Simulation summary

When a nanosheet of ZnCdCl4 (+2% in-plane biaxial strain) is calculated with optB88-vdW, the theoretical E_g is 3.89 eV. When Co21Ni2B6 (Fm-3m) is calculated with PBE, the D_calc is 8.359 g/cm³, the mean distance to the closest neighbouring atom is 2.107 Å, the unit-cell edge length a is 10.41 Å and the average nearest-neighbor distance at the 4-coordinate Ni site is 2.353 Å. When Al3In2As5 (R3m) ((0001) in-plane biaxial strain of +2%) is calculated with PBE, the electron effective mass is 0.06 m_e. We ran PBE+D3(BJ) on Al2AsSb (R3m) (-0.75% biaxial strain in the (0001) plane) and found that its V/N is 25.7 Å³ per atom. We ran r²SCAN on NiRuSi2 (P21) (uniaxially strained by +2% along [010]) and found that its strain energy per atom is 3.045 meV atom⁻¹ and its uniaxial stress (+ tensile, − compressive) is 4.044 GPa. We ran vdW-DF-cx on tetragonal BaO2 (I4/mmm) (+1% biaxial strain in the (110) plane) and found that its V/N is 16.7 Å³ per atom. In experiments on unstrained BaO2 (I4/mmm), the volume is 16.33 Å³/atom (diffraction). When YSc2In2N5 (R3m) (+1.5% uniaxial strain along [1-100]) is calculated with SevenNet-l3i5+D3(BJ) (machine-learned potential), the strain energy per atom is 2.300 meV atom⁻¹ and the uniaxial stress (+ tensile, − compressive) is 3.889 GPa. We ran MACE-MPA-0+D3(BJ) (machine-learned potential) on BiAlSb2 (P-4m2) (remark: doubtful: the cell is unstable against strain in DFT) and found that its single-crystal elastic constant C11 is 60.11 GPa, its single-crystal elastic constant C12 is 28.42 GPa, its single-crystal elastic constant C13 is 37.85 GPa, its single-crystal elastic constant C33 is 61.53 GPa and its single-crystal elastic constant C44 is -8.67 GPa.